Computed values

C14 zirconium dialuminide (#194) / r²SCAN / enthalpy of formation -0.6 eV atom⁻¹; vs experimental value: formation enthalpy = -162 kJ/mol, or -0.5597 eV/atom (Knudsen effusion)
Sr2PdGa (R3m) / r2SCAN+rVV10 / enthalpy of formation -0.6 eV atom⁻¹
Y$_{2}$ZnTe (#63) / r²SCAN / enthalpy of formation -1.0 eV atom⁻¹
BaMnTeO$_{6}$ (#149) / r2SCAN+U / enthalpy of formation -2.0 eV atom⁻¹